First-principles data

crystal	space group	case	functional	calculated band gap [eV]	expt.
zinc-blende SiGe	#216	(110)-oriented surface, hydrogen-terminated film, 3.9 Å thick	HSEsol	2.9	Si0.5Ge0.5 (alloy, amorphous): optical gap 1.45 eV (film, hydrogenated a-Si,Ge:H, about 50 at.% Ge, glow discharge, Tauc plot)
tetragonal GeO2	-	(001)-oriented surface, 7.2 Å slab	revTPSS	0.8	bulk GeO2 (rutile, P42/mnm): band gap 4.68 eV (10 K, optical absorption)
orthorhombic MoGeSi	#43	(010)-oriented surface, 11.0 Å slab	r²SCAN+rVV10	0.0	-
BiSb3Se2TeS3	-	sheet	HSE06@PBE	1.2	-
tetragonal barium strontium oxide BaSrO2	#123	(110)-oriented surface, 13.6 Å slab	HSE06@PBE	3.3	-
rhombohedral InSbTe3	#160	sheet, 3 ML	revPBE+D3(BJ)	0.0	-
monoclinic magnesium cadmium zinc oxide Mg3Cd2ZnO6	#12	-	revPBE	1.4	-
orthorhombic FeTeSe	#31	-	HSE06 hybrid DFT	1.3	-